Computed values

Task: estimate the r2SCAN result for Rh-site Ti in L12 TaRh3 (1-in-24 replacement).
Answer: energy of substitution 0.12 eV

Task: estimate the r2SCAN result for the (100) surface of Ti2TaAl9 (space group C2/m) (13.7 Å film).
Answer: surface energy 1.68 J/m²

Task: estimate the r2SCANh result for Mg2 Pb8 S1 Se4 Te5 (space group Amm2, no. 38).
Answer: calculated band-gap energy 0.98 eV

Q: What does PBEsol give for the (0 1 0) facet of Hg1 S2 Zn1 (space group Pna2_1, no. 33) (7.9 Å thick film)?
A: The IP is 5.95 eV.

Q: What does AM05 give for Ag6GeSO8 (space group I41/amd)?
A: The calculated band-gap energy is 0.00 eV.

Task: estimate the r2SCAN result for a neutral Ta-on-Nb antisite in TiTa2NbC3 (space group R3m) (28-atom cell).
Answer: average DOS within approximately ±0.4 eV of the Fermi level 0.453 states/eV per atom

Q: What does BEEF-vdW give for Cd5 Se8 Zn3 (space group Cm, no. 8)?
A: The calculated largest spacing between adjacent energy levels near the Fermi level is 0.751 eV and the calculated ε(lowest unoccupied) − ε(highest occupied) is 0.751 eV.

Q: What does HSE06 give for the (11-20) surface of Mg2SeTe (space group R3m) (6.6 Å film)?
A: The average nearest-neighbor distance ⟨dNN⟩ is 2.577 Å, the geometric slab thickness excluding atomic radii is 4.900 Å and the shortest interatomic contact is 2.492 Å.

Task: estimate the r2SCAN+SOC result for the (1 1 0) facet of Au1 Pt3 Zn4 (space group P4/mmm, no. 123) (4.0 Å thick film) (remark: doubtful: it includes the strain energy of another functional's geometry).
Answer: surface energy 1.57 J/m²

Task: estimate the PBEsol+SOC result for Pt4Ni3Sn (space group I4/mmm).
Answer: calculated band-gap energy 0.00 eV

Task: estimate the r2SCAN+D3(BJ) result for a two-dimensional structure of Ta1 Te2 (space group R3m, no. 160) (2L).
Answer: calculated band-gap energy 0.00 eV
In experiments on bulk Ta1 Te2 (C2/m), the band gap is 0 eV (metallic, no gap).

Task: estimate the MACE-MPA-0 (machine-learned potential) result for Hg6 Mg2 S1 Se1 Te6 (space group Pm, no. 6).
Answer: bulk modulus B 35 GPa

Task: estimate the HSE06 result for Hf2Ge (space group I4/mcm).
Answer: average DOS within approximately ±0.2 eV of the Fermi level 0.301 states/eV per atom

Task: estimate the HSE06 result for Ga-site Ge (site 3 of 3) in Al2 As7 Ga5 (space group Imm2, no. 44) (1-in-10 replacement).
Answer: calculated largest spacing between adjacent energy levels near the Fermi level 1.110 eV and calculated ε(lowest unoccupied) − ε(highest occupied) 0.000 eV

Q: What does PBEsol give for Rb-site Ba (5-fold site) in H1 O2 Rb1 S1 (space group C2/m, no. 12) (1-in-8 replacement)?
A: The total spin magnetic moment of the cell is 1 Bohr magnetons and the largest atomic spin magnetic moment is 0.282 Bohr magnetons.

Q: What does r2SCAN give for HfRh2Zn (space group Fm-3m)?
A: The average DOS within approximately ±0.4 eV of the Fermi level is 0.244 states/eV per atom.

Q: What does PBEsol give for Mn3Sn2 (space group R-3m) (remark: not the ground state)?
A: The ΔHf is 0.05 eV per atom.

Task: estimate the r2SCAN result for a neutral W antisite on the In site in In1 Ti2 W1 (space group P4/mmm, no. 123) (32-atom simulation cell).
Answer: mean outward relaxation of the nearest neighbours around the defect -0.054 Å and maximum host-atom displacement Δr_max 0.095 Å

Q: What does vdW-DF-C09 give for Ga1 Ir2 Mg2 (space group P4/mbm, no. 127)?
A: The average DOS within approximately ±0.4 eV of the Fermi level is 0.230 states/eV per atom.

Task: estimate the r2SCAN result for Pd-site Au in potarite (PdHg) (space group P4/mmm, no. 123) (with 5% gold).
Answer: lattice parameter a 3.045 Å, unit cell dimension c 3.834 Å, ⟨d⟩ from the doped site to its 12 NNs 2.954 Å and volume change per atom 0.682 %

Q: What does PBEsol give for N-site F in NaCl-type MnN (1-in-16 replacement) (remark: not the ground state)?
A: The average DOS within approximately ±0.4 eV of the Fermi level is 0.652 states/eV per atom, the spin polarization near EF is -14.29 %, the total spin magnetic moment of the cell is 41.79 Bohr magnetons and the largest atomic spin magnetic moment is 2.516 Bohr magnetons.

Task: estimate the PBEsol result for the (10-10) facet of Ge2 La1 Pt2 Sc1 (space group P-3m1, no. 164) (3.8 Å thick film).
Answer: surface energy 1.76 J/m²

Task: estimate the PBEsol result for Ni2 Pd1 Sn4 (space group C2/m, no. 12) (remark: without LO-TO splitting).
Answer: highest-frequency Γ mode without LO–TO splitting 219 cm⁻¹

Task: estimate the r2SCAN+D3(BJ) result for a two-dimensional structure of 1T'-WTe2 (space group P2_1/m, no. 11) (1-layer).
Answer: cleaving energy 0.42 J/m²

Q: What does PET-OMat-S (machine-learned potential) give for AuCuIn2Sn4 (space group P2/m) (remark: doubtful: it relaxed to a cell whose proportions differ from the given one's by over 8%)?
A: The volume is 25.9 A^3/atom.

Task: estimate the MACE-MPA-0 (machine-learned potential) result for the (1 1 0) facet of zircon-type LuCrO4 (4.9 Å thick film).
Answer: surface energy 0.78 J/m²

Q: What does LDA give for the (0 1 0) facet of Pb3 S2 Te1 (space group C2/c, no. 15) (19.5 Å thick film)?
A: The electron affinity χ is 4.60 eV.

Task: estimate the OFR2 result for the (10-10) surface of CoMoAs2 (space group P63/mmc) (14.8 Å film).
Answer: electron work function 4.78 eV

Task: estimate the LDA result for the (0 1 0) facet of Cd2 Hg1 Te3 (space group Imm2, no. 44) (13.8 Å thick film).
Answer: electron affinity χ 4.42 eV

Q: What does PBEsol give for the (1 0 0) facet of Eu1 Ge3 Pd1 (space group I4mm, no. 107) (8.9 Å thick film) (remark: doubtful)?
A: The spin polarization near EF is 70.97 %.

Q: What does HISS+SOC give for a (100) film of Pb2SnS3 (about 8 Å thick ({110} on the underlying cubic axes))?
A: The electron affinity χ is 3.66 eV.

Task: estimate the HSE06+D3(BJ) result for Hf1 Pd2 Te6 (space group P-3m1, no. 164).
Answer: average DOS within approximately ±0.4 eV of the Fermi level 0.363 states/eV per atom